- In2SbAsSe3Te3, isolated sheet: HSE06@PBE computed minimum vertical band gap 1.283 eV
- CdB2HfO6 (#148): PBE computed minimum vertical band gap 4.620 eV
- Cs2PdF6 (#225), -2% uniaxial strain along [111]: HSE06@PBE computed minimum vertical band gap 4.582 eV
- CaHgGeSe3 (P-6): HSEsol computed minimum vertical band gap 1.922 eV
- In5AlAs6 (P3m1): B3LYP computed minimum vertical band gap 0.704 eV
- CaBe2As2 (#164): HSE06@PBE computed minimum vertical band gap 2.259 eV
- zinc-blende Si0.5Ge0.5: GW (G0W0@PBE) computed minimum vertical band gap 2.201 eV
- cubic strontium hafnate: HSE06@PBE computed minimum vertical band gap 5.854 eV [experiment: SrHfO3 (Pnma): band gap 6.1 eV (film, spectroscopic ellipsometry)]
- GeBiSb3Te7 (P3m1): HSE06@PBE (remark: doubtful: the step to a band edge, which was taken from another method's bands, may not hold here) computed minimum vertical band gap 0.360 eV
- Pb4SnS5 (I4/mmm), at 2 GPa: HSE06 computed minimum vertical band gap 0.332 eV
- HgMgSnSe2S2 (C2): HSE06@PBE computed minimum vertical band gap 2.137 eV
- Y6AlN7 (#12): PBE computed minimum vertical band gap 0.799 eV